First-principles data

* RbCaH3 in Pm-3m, Ag substituting for Ca, 1 in 8: LDA total spin magnetic moment of the cell 1 μB, largest atomic spin magnetic moment 0.224 μB
* InZnZr2 in #123, neutral In antisite on the Zn site, 32-atom supercell: HSE06 DOS within ~0.4 eV of EF 0.663 states/eV per atom
* ZrTi3Si4O16 in C2: PBEsol (remark: doubtful: it relaxed to a cell whose proportions differ from the given one's by over 8%) mh* (harmonic average over directions) 1.454 m0, energy relative to the composition-weighted average of ZrSiO4 and TiSiO4 in their I41/a forms 12.53 meV per atom
* ScY5Sb6 in #12, neutral missing Y atom (site 1 of 3), 36-site supercell, all Δμ = 0 relative to the elemental phases: PET-MAD-S 1.6 (machine-learned potential) energy of formation 4.4 eV
* CoMn in #221: r2SCAN average volume per atom 11 Å^3/atom
* AgPt3Y2Ge4 in #115, neutral Y antisite on the Pt site (5-fold site), 30-atom supercell: TPSS DOS within ~0.4 eV of EF 0.404 states/eV per atom
* Al2In3Ti3(10-10) slab in #189, 12.8-Å-thick slab: HSE06 theoretical E_gap 0.0 eV
* A15 PtNb3 in #223, Ge on the Nb site, 1-in-24 replacement: r2SCAN lattice parameter along the a axis 5.165 Å, mean dopant–neighbour distance over the 14 closest atoms 3.004 Å, relative change in volume per atom -0.352 %
* HfGeO4 in #65: PBEsol average volume per atom 11 Å^3/atom [expt.: HfGeO4 (I41/a): volume = 10.34 Å³/atom (diffraction)]
* D019 SnNi3, Fe on the Sn site, 1-in-6 replacement: r2SCAN DOS within ~0.4 eV of EF 0.824 states/eV per atom, spin polarization near EF -28.15 %, total spin magnetic moment of the cell 6.255 μB, largest atomic spin magnetic moment 3.393 μB
* K2CaSn2S4 in C2/m, (100) surface, 19.5 Å film: HSE06 nearest-neighbor distance averaged over all atoms 2.703 Å, vertical distance between the film's topmost and bottommost nuclei 18.76 Å, shortest interatomic contact 2.473 Å
* Ni4Co4Mn, (100)-oriented film, thickness: approx. 11 Å, indexing: ordered cell: HSE06 theoretical E_gap 0.0 eV
* HgCd2SeTe2 in #8, neutral Cd antisite on the Hg site, 36-atom supercell: DD-r²SCANH theoretical widest band gap in the vicinity of the Fermi level 1.106 eV, theoretical ε(lowest unoccupied) − ε(highest occupied) 1.106 eV
* CuTaTi(100) slab in #129, 9.5-Å-thick slab: PBEsol work function 3.7 eV
* RhCoF6(11-20) slab in #148, 9.9-Å-thick slab: r2SCAN largest atomic spin magnetic moment 2.994 μB
* ordered Zr0.5Ti0.5SiO4 in #82: HSEsol (remark: doubtful: it includes the strain energy of another functional's geometry) energy relative to the composition-weighted average of ZrSiO4 and TiSiO4 in their I41/a forms 20.11 meV per atom
* In4ZnSb4Se in #8: N12 theoretical E_gap 0.0 eV
* HfSn2Se6 in P-3m1, neutral Se vacancy (site 1 of 3), 36-atom cell: HSE06+D3(BJ) (remark: doubtful: the moment doesn't fit the electron count, so bands are partly filled on this k-mesh) theoretical widest band gap in the vicinity of the Fermi level 0.405 eV, theoretical ε(lowest unoccupied) − ε(highest occupied) 0.000 eV, total spin magnetic moment of the cell 1.5 μB, largest atomic spin magnetic moment 0.201 μB
* MnSe in #129, Bi on the Mn site, 1-in-16 replacement: HSE06 total spin magnetic moment of the cell 4 μB, largest atomic spin magnetic moment 4.316 μB
* V2AgO6 in P-1, (100) surface, 6.9 Å film: HISS (remark: doubtful) electron affinity 6.0 eV
* UPS in #129, Sb on the S site, with 25% antimony: r2SCAN (remark: doubtful: the cell isn't fully relaxed) DOS within ~0.4 eV of EF 0.826 states/eV per atom, spin polarization near EF 78.41 %, total spin magnetic moment of the cell 8.978 μB, largest atomic spin magnetic moment 2.332 μB
* BaZn3Ga4 in P4/mmm, neutral Ga vacancy, 32-atom cell: SG4 DOS within ~0.4 eV of EF 0.434 states/eV per atom
* LuSr5O12 in #6, long dopant–dopant distance: SevenNet-l3i5 (machine-learned potential) (remark: doubtful: the cells may differ in a second way, such as a distortion that only some of them made, so their differences needn't come from the stated change) pairwise interaction energy ΔE_int (positive = repulsive) -0.495 eV
* CuRb2F5 in #123, neutral missing Rb atom, 32-site supercell, all Δμ = 0 relative to the elemental phases: r²SCAN+D3(BJ)-ATM energy of formation 6.9 eV